Calculated properties

Cd2MgTe3 in P3m1, #156 / DFT-PBEsol / reciprocal of the direction-averaged inverse hole effective mass 0.213 m_0 / Voigt–Reuss–Hill shear modulus 13.26 GPa / Young's modulus E in the Hill approximation 35.80 GPa / stiffness matrix element C11 61.64 GPa / stiffness matrix element C12 31.37 GPa
OsO2 in P42/mnm, +3% biaxial strain in the (001) plane / DFT-PBEsol / density of states within about 0.2 eV of the Fermi energy 0.684 states/eV per atom / direction-averaged ωp 3.457 eV / free-carrier plasma energy in the ab plane 3.430 eV / c-axis Drude plasma frequency 3.512 eV / product of resistivity and electron mean free path, averaged over directions 12.23 10⁻¹⁶ Ω m² / ρ0λ within the basal plane 12.92 10⁻¹⁶ Ω m²
C2WZr in P-6m2, #187 / DFT-PBEsol / θD^el 567.8 K
ordered Sn0.5Ge0.25Si0.25 in P-4m2, #115 / DFT-r2SCAN / unit cell dimension a 4.294 Å / unit-cell parameter c 6.061 Å / mass per unit volume 5.026 g/cm3 / mean nearest-neighbour distance 2.620 Å / shortest Si nearest-neighbour distance 2.613 Å / distance from Si to its farthest first-shell neighbor 2.613 Å
BiCa2 in I4/mmm, #139 / DFT-PBEsol (remark: without LO-TO splitting) / highest optical phonon frequency at Γ 216 1/cm
C in Fd-3m, at 12 GPa / PET-OMAD-S (machine-learned potential) / cell volume per atom 5.5 Å^3/atom [experiment: C (Fd-3m) at ambient pressure: volume = 5.67 Å³/atom (diffraction)]
wurtzite GaN in P63mc, at 12 GPa / PET-MAD-S 1.6 (machine-learned potential) / cell volume per atom 10.7 Å^3/atom [experiment: GaN (P63mc) at ambient pressure: volume = 11.52 Å³/atom (diffraction)]
rock-salt CaS, at 4 GPa / DFT (LDA) / orientationally averaged electronic relative permittivity εr,∞ 5.584 / directionally averaged long-wavelength refractive index 2.363 / extraordinary minus ordinary refractive index 0.000
L12 Al3Sc, on the lattice of ScGa3 / DFT-r2SCAN / electron mean free path λ (300 K) 23.29 nm
SrAlGeH in P3m1, +2% biaxial strain in the (0001) plane / GLLB-SC / theoretical energy gap 1.37 eV
HgTe in F-43m, #216, at 8 GPa / DFT-r2SCAN / cell volume per atom 30.9 Å^3/atom [experiment: HgTe (F-43m) at ambient pressure: volume = 33.85 Å³/atom (diffraction)]
full-Heusler AlFe2Nb / DFT-PBEsol / E_form -0.44 eV atom⁻¹